{"compound": "AlTi3C", "space_group": "Pm-3m", "method": "OFR2", "density of states within about 0.2 eV of the Fermi level [states/eV per atom]": 0.591}
{"compound": "In6S7", "space_group": "P21/m", "system": "-0.75% biaxial strain in the (001) plane", "measured": "unstrained In6S7 (P21/m): volume = 22.86 Å³/atom (diffraction)", "method": "DFT-r2SCAN", "volume [Å³/atom]": 23.3}
{"compound": "SrLi2O2", "space_group": "P-3m1", "method": "MACE-MPA-0 (machine-learned potential)", "shear modulus (Hill average) [GPa]": 44.87, "Young's modulus (Hill average) [GPa]": 111.8, "elastic constant C11 [GPa]": 118.1, "elastic constant C12 [GPa]": 36.70, "elastic constant C13 [GPa]": 47.94, "elastic constant C33 [GPa]": 170.1}
{"compound": "Ti7Ir", "space_group": "P2/m", "method": "DFT-PBEsol", "formation energy [eV/atom]": -0.22}